ScMn2Ga5 [I4/mmm], spins ferromagnetic
functional: rev-vdW-DF2
density of states within about 0.4 eV of the Fermi energy: 0.445 states/eV per atom
spin polarization near E_F: -12.28 %
highest spin moment of any atom: 2.213 μB

CCl3F3Sn [C2/m]
functional: r²SCAN+D3(BJ)
calculated direct band gap: 4.321 eV

V2Se3 [C2/m], +1.6% uniaxial strain along [010], other dimensions held
functional: rVV10
calculated E_g: 0.00 eV

HfTiV2Si4 [Pmmm]
functional: r²SCAN+SOC
density of states within about 0.2 eV of the Fermi energy: 0.611 states/eV per atom

Sr3WO6 (tristrontium tungstate) [C2/m], (010) biaxial strain, ε = +2%
functional: MVS
hole effective mass m_h* harmonically averaged over directions: 2.400 m0

alpha-beryllium oxide
functional: r²SCAN
mean atomic volume: 6.9 Å³/atom
experiment: volume 6.90 Å³/atom (diffraction)

LaScOS2 [P4/nmm]
functional: PBEsol+SOC
calculated E_g: 0.00 eV

Ga6AlP6As [R3m], at 1 GPa
functional: HSE06
calculated E_g: 1.99 eV

Hg3Zn3S4Te2 [P3m1]
functional: r²SCAN
formation enthalpy: -0.43 eV per atom

Ca4Zn2N2BiSb [P4/mmm]
functional: PBEsol
single-crystal elastic constant C33: 128.1 GPa
single-crystal elastic constant C44: 62.38 GPa
ν_H: 0.216
polycrystalline longitudinal sound velocity: 4.990 km/s
S-wave velocity of the polycrystalline material: 3.003 km/s
Debye temperature derived from elastic moduli: 365.1 K

GaSb3S3Te3 [Pm], -1.5% [010] uniaxial strain, lateral dimensions fixed
functional: r²SCAN+D3(BJ)
reflectivity at 589 nm: 54.21 %
refractive index at a wavelength of 589 nm: 4.626
imaginary part of the refractive index at 589 nm: 2.959
refractive index at a wavelength of 193 nm: 1.201
imaginary part of the refractive index at 193 nm: 1.727

W5TiNi2 [P-4m2]
functional: r²SCAN
theoretical density: 15.43 g cm⁻³
mean nearest-neighbor separation: 2.498 angstrom
unit-cell parameter a: 4.906 angstrom
unit-cell edge length c: 4.850 angstrom
average distance from the Ti site to its 14 nearest neighbors: 2.841 angstrom

Mo2B [I4/mcm], on the lattice of Mn2B
functional: r²SCAN
density of states within about 0.2 eV of the Fermi energy: 0.454 states/eV per atom

Pt3Zn4 [R-3m]
functional: PBEsol
min. optical phonon freq. at Γ (imag. as negative): 58.24 1/cm

GeSb (germanium antimonide) [R3m]
functional: r²SCAN+rVV10
mean atomic volume: 29.3 Å³/atom

W4CuAgGa2 [Pm], (001) biaxial strain, ε = +3%
functional: r²SCAN
mean atomic volume: 15.9 Å³/atom

Sc5Hf3As8 [R-3m]
functional: AM05
calculated E_g: 0.00 eV

Sc3InGa2Al4As10 [C2]
functional: HSE06
mean atomic volume: 25.0 Å³/atom

InAlS3 [P63/mmc]
functional: PET-MAD-S 1.6 (machine-learned potential)
G_H: 32.35 GPa
Hill-averaged Young's modulus: 86.20 GPa
single-crystal elastic constant C11: 122.7 GPa
single-crystal elastic constant C12: 86.72 GPa
single-crystal elastic constant C13: 46.94 GPa
single-crystal elastic constant C33: 163.8 GPa

Ni6AlTe2 [I4mm], +3% uniaxial strain along [001]
functional: r²SCAN
mean atomic volume: 14.4 Å³/atom

NbIrCu4 [F-43m]
functional: r²SCAN
density of states within about 0.2 eV of the Fermi energy: 0.199 states/eV per atom
G_H: 95.18 GPa
Hill-averaged Young's modulus: 250.1 GPa
single-crystal elastic constant C11: 371.7 GPa
single-crystal elastic constant C12: 149.6 GPa
single-crystal elastic constant C44: 85.83 GPa

BaV3O8 [C2/m]
functional: PBEsol
mean atomic volume: 15.0 Å³/atom

Sc3CoRh2Pt6 [C2/m], -1.2% biaxial strain in the (001) plane
functional: HSE06
mean atomic volume: 15.1 Å³/atom

Rb2O (rubidium oxide) [R-3m]
functional: HSE06
mean atomic volume: 32.1 Å³/atom
experiment: Rb2O (Fm-3m): volume 25.52 Å³/atom (diffraction)

Zr2AuNiCu2In2 [P-4m2]
functional: HSE06
formation enthalpy: -0.43 eV per atom

YInF6 [R-3]
functional: PBEsol
remark: without LO-TO splitting
ω_max(Γ): 606 1/cm

carbon dioxide-III, at 2 GPa
functional: LDA
m_e*: 1.24 m0

Cd2Hg3ZnTe6 [Cm], at 4 GPa
functional: PBEsol
mean atomic volume: 30.8 Å³/atom

MoZrSeTe3 [P3m1], strained +2.25% in shear between [11-20] and [0001]
functional: LDA
density of states within about 0.4 eV of the Fermi energy: 0.358 states/eV per atom

Ni3RhPt2 [P3m1]
functional: HSE06
mean atomic volume: 13.5 Å³/atom

KTmS2 [R-3m]
functional: LDA (VWN)
net magnetic moment μ: 0.49 Bohr magnetons per atom

Cs2AuRhCl6 [Fm-3m]
functional: PET-OMat-S (machine-learned potential)
single-crystal elastic constant C11: 7.52 GPa
single-crystal elastic constant C12: 42.95 GPa
single-crystal elastic constant C44: 11.35 GPa